{"formula": "β-indium(III) selenide", "expt.": "volume 27.85 Å³/atom (diffraction)", "xc": "r2SCAN+D3(BJ)", "volume [Å³/atom]": 25}
{"formula": "tetragonal TiTaNiSi5", "sg": "P4/mmm", "xc": "PBEsol", "volume [Å³/atom]": 13}
{"formula": "monoclinic carbon (C)", "sg": "C2/m", "case": "+0.5% strain applied along the [100] axis", "expt.": "unstrained C (Fd-3m): volume 5.67 Å³/atom (diffraction)", "xc": "MACE-MPA-0 (machine-learned potential)", "volume [Å³/atom]": 6}
{"formula": "orthorhombic Zn5CdSiO8", "sg": "Immm", "xc": "MACE-MPA-0 (machine-learned potential)", "volume [Å³/atom]": 11}
{"formula": "monoclinic Be3Zn2CdSe3Te3", "sg": "Cm", "xc": "PBEsol", "volume [Å³/atom]": 23}
{"formula": "orthorhombic Sc3Mn2PtGe3", "sg": "Amm2", "case": "spins antiparallel between neighbouring (010) planes", "xc": "r2SCAN", "volume [Å³/atom]": 17}
{"formula": "MnP-type IrSi", "sg": "Pnma", "expt.": "volume 13.99 Å³/atom (diffraction)", "xc": "PET-OMat-S (machine-learned potential)", "volume [Å³/atom]": 15}
{"formula": "monoclinic Bi2SbS2", "sg": "C2/m", "xc": "PBEsol", "volume [Å³/atom]": 27}
{"formula": "2H-tantalum disulfide", "expt.": "volume 19.18 Å³/atom (diffraction)", "xc": "rVV10", "volume [Å³/atom]": 20}
{"formula": "cubic NbMnFeGa", "sg": "P-43m", "xc": "MACE-MPA-0 (machine-learned potential)", "volume [Å³/atom]": 14}
{"formula": "tetragonal Mn6ZnSnN2", "sg": "P4/mmm", "case": "+3% strain applied along the [100] axis", "xc": "PBEsol", "volume [Å³/atom]": 11}
{"formula": "Ru3Co2Al5", "sg": "R-3m", "case": "at 6 GPa", "xc": "PBEsol", "volume [Å³/atom]": 12}
{"formula": "orthorhombic CrRh", "sg": "Pmma", "xc": "PET-OMat-S (machine-learned potential)", "volume [Å³/atom]": 13}
{"formula": "Tl2PbBr4", "sg": "C2/m", "case": "-3.6% uniaxial strain along [100]", "xc": "mBEEF", "volume [Å³/atom]": 38}
{"formula": "tetragonal Hf2GeAs3", "sg": "P-4m2", "xc": "SG4", "volume [Å³/atom]": 18}
{"formula": "PtAl3", "sg": "P63/mmc", "xc": "SevenNet-l3i5 (machine-learned potential)", "volume [Å³/atom]": 16}